First-principles data

r2SCAN+rVV10 predicts that SSe3Sn2 [Pmn21, No. 31] has a volume of 25.6 Å³/atom. r²SCAN predicts that SrWON2 [Pca21] has an electron mass (along a) of 0.38 m_e, an electron mass (along b) of 1.1 m_e and an electron mass (along c) of 7.3 m_e. r²SCAN predicts that Ga4MgSr2Zn3 [P-4m2, No. 115] has a unscreened plasma energy of free electrons of 5.64 eV, a least unscreened plasma energy over polarisations of 5.32 eV, a lowest plasmon of 12.20 eV, a plasmonic quality −ε1/ε2 at 633 nm of 0.33, a sunlight absorbed by an opaque piece of 36 % and a daylight through a 10 nm film of 28 %. r2SCAN+rVV10 predicts that simple cubic elemental bismuth [Pm-3m, No. 221] has a volume of 34.0 Å³/atom. Experimentally, Bi (R-3m) has a volume of 35.39 Å³/atom (diffraction).